First-principles data

LaYPdCu (F-43m, no. 216), substitutional Ag impurity at the Cu site (Ag_Cu), sublattice concentration 1/8 by hybrid DFT (HSE06) => energy of substitution -0.15 eV
CuWO4 (P21/c, no. 14), (001)-oriented surface, d_slab = 7.9 Å by DFT-PBEsol (remark: not the ground state) => electron spin polarization in an energy window around EF 20.42 %, maximum spin magnetic moment on a single atom 0.585 μ_B
Rb2MnCl5Br (I4mm) by hybrid DFT (HSE06) => calculated largest gap near EF 1.524 eV, calculated ε(lowest unoccupied) − ε(highest occupied) 1.524 eV, maximum spin magnetic moment on a single atom 3.363 μ_B
Pt3SeS5 (Cm, no. 8), 2D form, layer number N = 1 by rev-vdW-DF2 (remark: doubtful: it includes the strain energy of another functional's geometry) => formation enthalpy -0.39 eV/atom
Ti8Co6PdPt (P2/m, no. 10) by MACE-MPA-0 (machine-learned potential) => bulk modulus B 158 GPa
KLiO (Cmce, no. 64), (010)-oriented surface, d_slab = 9.5 Å by MACE-MPA-0+D3(BJ) (machine-learned potential) => surface energy σ 1.13 J/m^2
Mg4In4Sn (I4/mmm, no. 139), (001)-oriented surface, d_slab = 8.8 Å by DFT-PBEsol => N(E) within ~0.2 eV of EF 0.534 states/eV per atom
Fe3Co3Ni (R3m) by DFT (r2SCAN) => volume per atom 11.3 Å³/atom
Ti2RhC (R-3m, no. 166), neutral C vacancy (V_C), 28-atom cell, μi = μi(pure element) by PET-OMAD-S (machine-learned potential) => ΔEf 2.20 eV
ZnTe (R-3m, no. 166), 2D form, 3-layer stack by HISS => calculated direct band gap 2.121 eV, directionally averaged hole effective mass (harmonic mean) 0.311 m₀ [observed: bulk ZnTe (F-43m): band gap = 2.39 eV (2 K)]
ZrTa2NbN4 (P-6m2, no. 187), (11-20)-oriented surface, d_slab = 6.0 Å by DFT-PBEsol => workfunction 3.94 eV
Ba6MgPbO2 (Fm-3m, no. 225) by DFT-PBEsol => transverse wave speed cT in a polycrystalline solid 1.693 km s⁻¹, Debye temperature from elastic constants 176.6 K